Simulation summary

SnIrLi2 (space group F-43m) by DFT (r2SCAN) -> formation energy per atom -0.44 eV per atom
LaCl2 (space group I4/mmm) by r²SCAN+rVV10 -> formation energy per atom -2.52 eV per atom
ThH2Br2 (space group P-4m2) by optB86b-vdW -> formation energy per atom -1.00 eV per atom
Pt2TlNa3Se4 (space group P21) by DFT (r2SCAN) -> formation energy per atom -0.83 eV per atom
Be2CaP2 (space group P-3m1) by DFT (r2SCAN) -> formation energy per atom -0.86 eV per atom
TaNS2F6 (space group R-3) by hybrid DFT (HSE06) -> formation energy per atom -2.10 eV per atom
Ti2AcLiO6 (space group Pmm2) by r²SCAN+rVV10 -> formation energy per atom -3.38 eV per atom
N2O5 (space group C2/c) by r²SCAN+rVV10 -> formation energy per atom -0.19 eV per atom [measured: N2O5 (P63/mmc): formation enthalpy -43.1 kJ/mol (at 298 K)]
Co2LiSi (space group Fm-3m) by DFT-PBEsol -> formation energy per atom -0.46 eV per atom
YRu2B2C (space group I4/mmm) by DFT-PBE -> formation energy per atom -0.31 eV per atom
ScAgSeS (space group F-43m) by DFT (r2SCAN) -> formation energy per atom -1.32 eV per atom
CdSrBaSb2 (space group Cmc21) by r²SCAN+rVV10 -> formation energy per atom -1.08 eV per atom
BiSbTe2S (space group R3m) by optB86b-vdW -> formation energy per atom -0.24 eV per atom
NiSbAs (space group Pmn21) by DFT (r2SCAN) -> formation energy per atom -0.23 eV per atom
Re2CaSi2 (space group I4/mmm) by DFT-PBEsol -> formation energy per atom -0.30 eV per atom
CsOH (space group Cmc21) by r²SCAN+rVV10 -> formation energy per atom -1.47 eV per atom [measured: CsOH (Cmcm): formation enthalpy -417.2 kJ/mol (298 K)]